Simulation summary

Formula, Space group, Case, experiment, Method, Atomic volume [Å³/atom]
beta-cristobalite SiO2, "I-42d, #122", +1.2% equibiaxial strain in (100), "unstrained SiO2 (P3221): volume = 12.56 Å³/atom (298 K, diffraction)", non-SCC DFTB (tight binding), 14.5